| crystal | space group | case | lab value | theory | result |
|---|---|---|---|---|---|
| yttrium indium oxide Y5In2O2 | Imma, No. 74 | (121) face | - | r2SCAN+rVV10 | γ_surf 1.1 J/m² |
| Cd2MgSeS2 | Cc, No. 9 | - | - | HSE06 | calculated direct band gap 2.71 eV |
| intermetallic TaGa | P4/mmm, No. 123 | (211) face | - | r2SCAN | γ_surf 1.9 J/m² |
| calcium gallium silicide Ca3Ga2Si2 | Immm, No. 71 | - | - | r2SCAN | ρ_calc 3.18 g/cc; formation energy with respect to competing phases -2 meV atom⁻¹; E_coh 3.64 eV per atom; N(E_F) 0.24 per eV per atom |
| Cs4SeBr2 | I4_1/amd, No. 141 | - | - | r2SCAN+rVV10 | ρ_calc 3.82 g/cc; E_coh 2.93 eV per atom |
| V16TeSe15 | Fmm2, No. 42 | - | - | r2SCAN | largest local moment 2.40 Bohr magnetons; saturation magnetization 0.00 T; FM stabilisation energy against the most favourable competing order -227 meV per magnetic atom |
| intermetallic Li6Ba2Mg | C2/m, No. 12 | - | - | r2SCAN+rVV10 | B_0 13 GPa |
| Bi4As2S3 | R-3m, No. 166 | (0001) face | - | r2SCAN+rVV10 | γ_surf 0.2 J/m² |
| intermetallic Co5Ir4 | I4/mmm, No. 139 | (100) face | - | r2SCAN | γ_surf 2.4 J/m² |
| Ga2ZrI6 | R-3 | (02-21) surface | - | r2SCAN+D4 | γ_surf 0.2 J/m² |
| Zn8Ge8Sb15As | C2 | - | - | HSE06 | ρ_calc 5.53 g/cc; formation energy with respect to competing phases 25 meV atom⁻¹ |
| orthorhombic ZnSb | Pbca | - | volume 24.41 Å³/atom (diffraction) | r2SCANh | atomic volume 24 Å³/atom |